With PBE, we obtain for MnMgLa₂O₆ (#14) a maximum local moment m_max of 2.39 μ_B, a magnetization of 0.00 T and an E(lowest non-FM order) − E(FM) of -6 meV per magnetic atom.
Calculations on Re₂Hf₃Mg (#123) with r2SCAN yield an enthalpy of formation of -0.3 eV/atom.
Calculations on NiYb₂BaO₅ (#71) with HSE06 yield a volume per atom of 13 Å3/atom. Experiment gives NiYb2BaO5 (Immm) a volume of 13.11 Å³/atom (diffraction).
With PBE, we obtain for CuAgRb₂F₆ (#225) an enthalpy of formation of -2.0 eV/atom.
Calculations on LuCaRbSe₃ (#11) with r2SCAN+rVV10 yield a volume per atom of 28 Å3/atom.
Calculations on Fe₃Cu₄LaO₁₂ (#204) with r2SCAN yield an enthalpy of formation of -1.4 eV/atom.
With r2SCAN, we obtain for Mn₂O₃ (#87) an enthalpy of formation of -1.9 eV/atom. In the lab, Mn2O3 (phase not stated) shows a formation enthalpy of -1.988 eV/atom (298 K).
With r2SCAN, we obtain for Al₄Cu₃CaO₁₂ (#204) a crystal density of 4.90 g/cc, a ΔE vs. competing phases of 56 meV/atom, a cohesive energy per atom of 5.31 eV/atom and an electronic DOS g(EF) of 0.43 per eV per atom.
With r2SCAN, we obtain for Sr₂RbCsBr₆ (#155) a crystal density of 3.56 g/cc, a ΔE vs. competing phases of 20 meV/atom and a cohesive energy per atom of 3.56 eV/atom.
Calculations on Sn₂Ni₆Y (#183) with r2SCAN yield a magnetic moment per atom of 0.1 μ_B/atom.
With HSE06, we obtain for B5PS4 (P3m1) a calculated smallest direct gap of 3.54 eV and a crystal density of 2.39 g/cc.
Calculations on V₅Si₃B (#193) with PBE yield a magnetic moment per atom of 0.0 μ_B/atom.
With r2SCAN, we obtain for V₂NiS₄ (#12) a crystal density of 4.26 g/cc, a ΔE vs. competing phases of 10 meV/atom, a cohesive energy per atom of 4.71 eV/atom and an electronic DOS g(EF) of 0.22 per eV per atom.
With HSE06, we obtain for orthorhombic ZrCaO₃ a volume per atom of 13 Å3/atom. In the lab, ZrCaO3 (Pnma) shows a volume of 12.87 Å³/atom (diffraction).
With HSE06 with spin-orbit coupling, we obtain for famatinite-type Cu₃SbSe₄ a calculated energy gap of 0.0 eV. In the lab, it shows a band gap of 0.31 eV (298 K).
Calculations on Yb2Al4O (P-6m2) with r2SCAN yield a crystal density of 5.91 g/cc, a ΔE vs. competing phases of 155 meV/atom, a cohesive energy per atom of 4.07 eV/atom and an electronic DOS g(EF) of 0.38 per eV per atom.